CsCa4P2As [P4/mmm, #123] by GGA-PBEsol (remark: without LO-TO splitting) -> highest zone-center phonon 281 cm-1
Ba6Te2S3Se [C2, #5] by GGA-PBEsol -> volume 35.6 Å³/atom
Pd2P [Fm-3m, #225], on the lattice of Cu2P by LDA -> density of states within about 0.2 eV of the Fermi level 0.588 states/eV per atom, mean Fermi velocity 6.338 10⁵ m/s
HfPbGe2O8 [Cmm2, #35] by GGA-PBEsol -> bulk modulus 194 GPa
B6NP5 [P3m1] by GGA-PBEsol (remark: without LO-TO splitting) -> highest zone-center phonon 974 cm-1
LiCuInAlTe2S2 [P1, #1] by r2SCAN+SOC -> electron effective mass 0.23 m_e
ScGe [Cmcm], -0.8% biaxial strain in the (001) plane by GGA-PBEsol -> lowest optical phonon at the zone centre (negative if imaginary) 116.4 cm⁻¹
Hf2Ir2BiSb [P-4m2, #115] by PET-OMAD-S (machine-learned potential) -> bulk modulus 154 GPa
Ba4Bi3SbO10 [P1, #1] by HSE06 -> volume 18.9 Å³/atom
ordered In0.5Al0.25Ga0.25Te [Cm, #8] by HSE06 -> highest zone-centre vibration of the computed cell 338.8 cm⁻¹, energy of mixing from InAlTe2 and InGaTe2 in the Cm structure 0.425 meV/atom
Li2BaGeSe2S2 [Fmm2], on the lattice of Li2PbGeSe2S2 by GGA-PBEsol -> lowest optical phonon at the zone centre (negative if imaginary) 67.13 cm⁻¹
AgCuZnGeTe4 [I-4, #82] by GGA-PBEsol -> lowest optical phonon at the zone centre (negative if imaginary) 40.37 cm⁻¹
Ta2WZrSe8 [P3m1] by optB88-vdW -> formation energy -0.84 eV/atom
CdAs2 [Pna2_1, #33] by r²SCAN -> volume 27.5 Å³/atom
Sc2C [P63mc] by GGA-PBEsol -> volume 17.4 Å³/atom
TiTa2AlC2 [P6_3/mmc, #194] by r²SCAN -> resistivity at 300 K 20.2 μΩ cm
ordered Ta4Al0.5Ga0.5Ge [P422, #89] by HISS+SOC -> volume 16.6 Å³/atom
Cu2ZnGeSe2S2 [C2, #5] by WC (remark: doubtful: the gap is so narrow that the bands may be crossed or inverted) -> calculated band gap 0.05 eV [measured: Cu2ZnGeSe2S2 (alloy, I-4): band gap 1.69 eV (film, external quantum efficiency edge)]
Cd3PBrI2 [Pm, #6], -1.5% uniaxial strain along [010] by CHGNet 0.3.0 (machine-learned potential) -> energy relative to the unstrained cell 0.151 meV/atom, uniaxial stress, positive in tension -0.121 GPa
BaTl2Te4 [P4/nbm, #125] by r2SCAN+D3(BJ)-ATM -> volume 38.2 Å³/atom
IrAg7 [Fm-3m] by HISS -> calculated band gap 0.00 eV
ZnSe [P6_3mc, #186], on the lattice of ZnS by r²SCAN -> lowest optical phonon at the zone centre (negative if imaginary) 19.08 cm⁻¹, mean electronic relative permittivity 6.336, long-wavelength refractive index (mean over directions) 2.517, birefringence (extraordinary less ordinary index) 0.005 [measured: unstrained ZnSe (F-43m): refractive index 2.4 (infrared); unstrained ZnSe (cubic, F-43m): electronic permittivity 5.9]
Al7As2Sb5 [R3m, #160] by HISS+SOC -> calculated band gap 1.19 eV
ordered Mg0.25Cd0.25Zn0.5S [P-42m, #111] by GGA-PBEsol (remark: without LO-TO splitting) -> highest zone-center phonon 356 cm-1